Li2PdO3 (C2/m): calculated and measured properties

Band gap. Calculations give 3.20 eV with DFT-HSE06, 3.39 eV with DD-r2SCANH with spin-orbit coupling, 1.49 eV with DFT-PBEsol, 1.64 eV with SOGGA11, 2.99 eV with B1WC, 1.41 eV with DFT-PBE, 2.50 eV with PBEsol+DMFT, 1.88 eV with r2SCAN+D3(BJ)-ATM, 4.15 eV with QSGW, 3.14 eV with G0W0 with spin-orbit coupling, 1.85 eV with DFT-r2SCAN, 1.87 eV with r2SCAN+rVV10 and 3.14 eV with GW (G0W0 from r2SCAN). Measurements give 2.29 eV (UV-vis diffuse reflectance).